| compound | space group | system | theory | remark | result | experimental value |
|---|---|---|---|---|---|---|
| orthorhombic perovskite ScSmO3 | - | - | r2SCAN | - | maximum directional lattice thermal conductivity at 300 K from the Boltzmann transport equation with r2SCAN 5.00 W m-1 K-1 | - |
| InNaTe2 | I-42d | - | r2SCAN | - | clamped-ion dielectric permittivity ε(∞) 5.73 | - |
| Ru2Ta | Pnma | (2 1 0) surface plane | r2SCAN | - | electron work function 4.6 eV | - |
| orthorhombic TaNaO3 | Pnma | - | HSE06 | - | calculated energy gap 4.2 eV | band gap 4.0 eV (perovskite, powder, diffuse reflectance) |
| NiPt3Si4 | P21/m | - | r2SCAN | - | shear modulus of elasticity 84 GPa; elastic modulus 220 GPa | - |
| PtPdGe2 | P21/m | - | r2SCAN | - | shear modulus of elasticity 60 GPa; elastic modulus 158 GPa | - |
| IrAl6O12 | R-3 | - | r2SCAN | without scattering by spins | κ_L along a at 300 K (BTE, r2SCAN) 8.90 W m-1 K-1; component of the lattice thermal conductivity tensor along b at 300 K (DFT-r2SCAN, BTE) 8.90 W m-1 K-1; κ_ph ∥ c (300 K, BTE, r2SCAN) 9.89 W m-1 K-1; lattice contribution to the thermal conductivity at 300 K (directional average, single isotope per element, r2SCAN + BTE) 9.24 W m-1 K-1; maximum directional lattice thermal conductivity at 300 K from the Boltzmann transport equation with r2SCAN 9.89 W m-1 K-1 | - |
| CuWTi | P4/nmm | (1 0 3) surface plane | PBEsol | - | surface formation energy 2.6 J m-2 | - |
| Tl2O3 | R-3c | - | HSE06 | - | net magnetization 0.0 μB per atom | - |
| La2O2Te | P-3m1 | - | HSE06 | - | calculated energy gap 2.0 eV | - |
| Sn2Ru | I4/mcm | - | r²SCAN, for the best-conducting or the mean polarisation | above a zero of ε1 at 2.06 eV that is too damped to count | first plasmon energy E_p (best-conducting or mean polarisation) 15.88 eV | - |
| InYO3 | P63cm | temperature: 300, mass of: In, mass: 69.7 | Boltzmann equation in r²SCAN, with In's mass set to 69.7 | - | average lattice thermal conductivity at 300 K (BTE, r2SCAN) with the atomic mass of one element changed 12.58 W m-1 K-1; lattice thermal conductivity along the most conductive direction at 300 K (BTE, r2SCAN, atomic mass of one element changed) 13.76 W m-1 K-1; minimum over directions of the lattice thermal conductivity κ_l at 300 K from r2SCAN Boltzmann transport with mass substitution on one element 11.99 W m-1 K-1; lattice thermal conductivity anisotropy κ_max/κ_min at 300 K with one element's mass changed (BTE, r2SCAN) 1.15; r2SCAN BTE isotope-pure κ_ph at T = 300 K, averaged over directions, with one element assigned a different mass 12.68 W m-1 K-1; r²SCAN BTE mode-averaged phonon linewidth normalized by frequency at 300 K with mass substitution on one element 1.68 % | - |
| NbSc3P2 | Pmc21 | - | r2SCAN | - | bulk modulus B 120 GPa | - |
| BiGdTe3 | R3m | - | Boltzmann equation in r²SCAN+rVV10 | - | r2SCAN BTE coherent share of κ_lat at 300 K 2.22 %; mean relative phonon linewidth at 300 K (dispersion-corrected r2SCAN) 1.6 % | - |
| Sr6CdHfB6O18 | R-3 | - | harmonic phonons in HSE06 (as a correction to r²SCAN's) | - | ⟨ω_ph⟩ (HSE06) 463 cm⁻¹; ZPE (HSE06) 86.2 meV per atom; HSE06 frequency of the lowest cell-doubling zone-boundary mode (imaginary modes shown as negative) 53 cm⁻¹; HSE06 maximum phonon frequency ω_max 1395 cm⁻¹; HSE06 rms displacement of Sr along one axis at 0 K 0.0428 angstrom; ⟨F⟩_Sr (HSE06) 105.4 N/m | - |
| Zn2GeSiP4 | I-4 | - | G0W0@r²SCAN (with r²SCAN's spin-orbit coupling added) | - | calculated E_g^dir (G0W0+SOC) 2.16 eV; calculated G₀W₀+SOC gap difference E_g(direct) − E_g(fundamental) 0.12 eV | - |
| Sn3GaCa4 | Pmm2 | - | r2SCAN | - | bulk modulus B 42 GPa | - |
| Fe4VTi5 | R-3m | (10-11) surface plane | r2SCAN | - | surface formation energy 2.4 J m-2 | - |
| Na2PbB2O6 | R-3 | - | r2SCAN | - | bulk modulus B 83 GPa | - |
| Hf5MgN6 | C2/m | (1 0 -1) surface plane | r2SCAN | - | surface formation energy 1.6 J m-2 | - |
| FeZnF4 | Cmmm | - | r²SCAN+U | - | net magnetization 0.0 μB per atom | - |
| Y2Cu2Se | R-3m | - | HSE06 | without scattering by electrons; metallic, and in good metals electrons carry most of the heat; the lattice part leaves out scattering by electrons, so may be too high | phonon thermal conductivity along a at 300 K from the BTE with HSE06 force constants 3.17 W m-1 K-1; κ_lat along the b axis at 300 K from the phonon Boltzmann equation in HSE06 3.17 W m-1 K-1; HSE06 lattice thermal conductivity κ_lat in the c direction at 300 K from the phonon Boltzmann equation 1.86 W m-1 K-1; average isotopically pure lattice thermal conductivity at 300 K (BTE, HSE06) 2.75 W m-1 K-1; κ_L along the highest-κ_L direction (BTE, HSE06, 300 K) 3.17 W m-1 K-1 | - |
| Ta4TiRa3O15 | Pc | - | r2SCAN | - | bulk modulus B 140 GPa | - |
| MnNiP2O7 | C2 | (3 1 -1) surface plane | r²SCAN+U | - | surface formation energy 0.9 J m-2 | - |